{"compound": "HfZrTiAlN", "space_group": "Amm2", "system": "1/1 SL", "method": "PET-OMat-S (machine-learned potential)", "Hill shear modulus [GPa]": 85.45, "E_VRH [GPa]": 211.6, "ω_max(Γ) of the simulation cell [cm-1]": 526.4, "Voigt-Reuss-Hill Poisson ratio ν_VRH": 0.238, "longitudinal sound velocity v_l (polycrystalline) [km/s]": 5.807, "aggregate shear-wave velocity V_S [km/s]": 3.405}
{"compound": "Ca2MgH6", "space_group": "P-3m1", "method": "HSE06 hybrid DFT", "calculated band-gap energy [eV]": 2.96}
{"compound": "FeNi2", "space_group": "P-3m1", "method": "MACE-MPA-0 (machine-learned potential)", "volume per atom [Å³/atom]": 11.3}
{"compound": "Lu4Sb2BiAs", "space_group": "R-3m", "system": "1/1 SL", "method": "HSE06 hybrid DFT", "formation energy [eV atom⁻¹]": -1.25}
{"compound": "WPt2Co", "space_group": "Cmcm", "method": "SevenNet-l3i5 (machine-learned potential)", "bulk elastic modulus [GPa]": 248}
{"compound": "Pt3Al", "space_group": "Pm-3m", "method": "PET-MAD-S 1.6 (machine-learned potential)", "formation energy [eV atom⁻¹]": -0.73, "measured": "Pt3Al (P4/mbm): formation enthalpy -280 kJ/mol, or -0.7255 eV/atom (quoted from the de Boer 1988 and Pretorius 1991 compilations)"}
{"compound": "cesium manganese bromide", "space_group": "P63/mmc", "method": "GGA-PBEsol", "remark": "not the ground state", "volume per atom [Å³/atom]": 31.5, "measured": "volume 32.76 Å³/atom (diffraction)"}
{"compound": "Y4PTeSe2", "space_group": "P2/m", "method": "MACE-MPA-0 (machine-learned potential)", "formation energy [eV atom⁻¹]": -1.67}
{"compound": "MgGeSbAs", "space_group": "I212121", "system": "1/1 SL", "method": "HSE06 hybrid DFT", "calculated band-gap energy [eV]": 0.97}
{"compound": "ScNi4Au", "space_group": "F-43m", "method": "r2SCAN meta-GGA", "formation energy [eV atom⁻¹]": -0.38}
{"compound": "Ti2I5Br", "space_group": "Amm2", "method": "DFT-LDA", "remark": "doubtful: it includes the strain energy of another functional's geometry", "formation energy [eV atom⁻¹]": -1.26}
{"compound": "Ca2Al4SnGe", "space_group": "Cmmm", "method": "r2SCAN meta-GGA", "near-Fermi-level density of states (DOS, window half-width ≈ 0.4 eV) [states/eV per atom]": 0.405}
{"compound": "Cu2AuGaSe2S2", "space_group": "Fmm2", "system": "1/1 SL", "method": "HSE06 hybrid DFT", "remark": "doubtful: it includes the strain energy of another functional's geometry", "formation energy [eV atom⁻¹]": -0.27}
{"compound": "ScTaIr2Sb2", "space_group": "Pmn21", "method": "vdW-DF-C09", "calculated band-gap energy [eV]": 0.69}
{"compound": "LaScPd2InGa", "space_group": "P2/c", "system": "2/2 SL", "method": "PET-OMAD-S (machine-learned potential)", "formation energy [eV atom⁻¹]": -0.79}
{"compound": "rutile titanium dioxide", "space_group": "P42/mnm", "method": "SevenNet-0 (machine-learned potential)", "volume per atom [Å³/atom]": 10.7, "measured": "volume 10.39 Å³/atom (300 K, diffraction)"}
{"compound": "Pd6SnPb", "space_group": "R-3m", "system": "2/2 SL", "method": "GGA-PBEsol", "remark": "doubtful: the k-mesh, or the interpolation on it, may be too coarse", "near-Fermi-level density of states (DOS, window half-width ≈ 0.4 eV) [states/eV per atom]": 0.449}
{"compound": "Ca2Co2SnSi", "space_group": "P4mm", "system": "1/1 SL", "method": "PBEsol+DMFT", "maximum PM-phase persistent d-shell moment [Bohr magnetons]": 0.246, "maximum short-time (τ = 0) d-shell moment [Bohr magnetons]": 1.380, "m*/m_band": 1.336}
{"compound": "Rb2AlGaS4", "space_group": "Pm", "system": "2/2 SL", "method": "r2SCAN meta-GGA", "remark": "doubtful", "orientationally averaged effective hole mass (harmonic average) [m₀]": 2.444}
{"compound": "MgCdTeSe", "space_group": "Cm", "system": "2/2 SL", "method": "r2SCAN meta-GGA", "formation energy [eV atom⁻¹]": -0.84}
{"compound": "FeCo2Pt2Pd3", "space_group": "I4mm", "system": "1/1 SL", "method": "MACE-MPA-0 (machine-learned potential)", "Hill shear modulus [GPa]": 80.28, "E_VRH [GPa]": 212.4, "ω_max(Γ) of the simulation cell [cm-1]": 206.6, "Voigt-Reuss-Hill Poisson ratio ν_VRH": 0.323, "longitudinal sound velocity v_l (polycrystalline) [km/s]": 4.863, "aggregate shear-wave velocity V_S [km/s]": 2.487}
{"compound": "MgZrCo4", "space_group": "F-43m", "method": "HSE06 hybrid DFT", "calculated band-gap energy [eV]": 0.00}
{"compound": "V2SnSb", "space_group": "Pmmm", "system": "1/1 SL", "method": "DFT-LDA", "near-Fermi-level density of states (DOS, window half-width ≈ 0.4 eV) [states/eV per atom]": 0.779}
{"compound": "Ti4Ni3Pt3", "space_group": "C2/m", "system": "2/2 SL", "method": "MACE-MPA-0 (machine-learned potential)", "volume per atom [Å³/atom]": 14.5}
{"compound": "Na2SiO3", "space_group": "Cmc21", "method": "r²SCAN+rVV10", "formation energy [eV atom⁻¹]": -2.63, "measured": "formation enthalpy -1556.7 kJ/mol (298 K)"}
{"compound": "Co4Fe2AlGa", "space_group": "P4/mmm", "system": "1/1 SL", "method": "DFT-LDA", "net magnetic moment μ [μB per atom]": 1.21}
{"compound": "MgMoN2", "space_group": "P63/mmc", "method": "DFT-LDA", "remark": "doubtful: it includes the strain energy of another functional's geometry", "formation energy [eV atom⁻¹]": -1.29}
{"compound": "BaLi2Ga", "space_group": "R-3m", "method": "WC", "remark": "doubtful: it includes the strain energy of another functional's geometry", "formation energy [eV atom⁻¹]": -0.22}
{"compound": "Ba2OTe", "space_group": "P4/nmm", "method": "MACE-MPA-0+D3(BJ) (machine-learned potential)", "formation energy [eV atom⁻¹]": -2.28}
{"compound": "WC-type molybdenum mononitride", "space_group": "P-6m2", "method": "AM05", "near-Fermi-level density of states (DOS, window half-width ≈ 0.4 eV) [states/eV per atom]": 0.537}
{"compound": "MgHfNbC", "space_group": "P2/c", "system": "2/2 SL", "method": "optB86b-vdW", "near-Fermi-level density of states (DOS, window half-width ≈ 0.4 eV) [states/eV per atom]": 0.590}
{"compound": "B8 aluminum phosphide", "method": "PET-MAD-S 1.6 (machine-learned potential)", "formation energy [eV atom⁻¹]": -0.44, "measured": "AlP (F-43m): formation enthalpy -39.8 kcal/mol (298 K)"}